Computed values

KNa2TlBr4 [Imma, no. 74]
functional: r²SCAN+rVV10
volume: 31.2 Å³ per atom

LaScF6 [C2, no. 5]
functional: DFT-r2SCAN
formation energy: -4.30 eV per atom

MgAlCrO4 [P-4m2, no. 115]
functional: r²SCANh
formation energy: -2.99 eV per atom

tellurium dioxide (TeO2) [Fdd2, no. 43]
functional: DFT-HSE06
calculated band gap: 4.37 eV
experiment: TeO2 (P43212): band gap = 3.69 eV (powder, 295 K, diffuse reflectance)